First-principles data

Compound  Symmetry  Theory  Elastic shear modulus [GPa]  Tensile modulus [GPa]  measured
hexagonal Ga3In2O7  P63/mmc  r2SCAN  53  139  -
rhombohedral AlCrO3  R3c  r²SCAN+U  141  355  -
tetragonal BiOTa5  P4/mmm  r²SCAN+rVV10  44  120  -
Nb2Zn3Al3  Pmmm  PBEsol  90  221  -
hexagonal Mo3Se8W  P-6m2  r²SCAN+rVV10  36  86  -
orthorhombic AlN  Pbam  r2SCAN  128  317  AlN (P63mc): shear modulus = 130 GPa (polycrystal, ultrasonic); AlN (phase not stated): Young's modulus = 310 GPa (ceramic, liquid-phase sintered)
orthorhombic Ca2InN  Cmcm  PBEsol  34  82  -
hexagonal Ag2Pd3Sr  P6/mmm  r2SCAN  43  114  -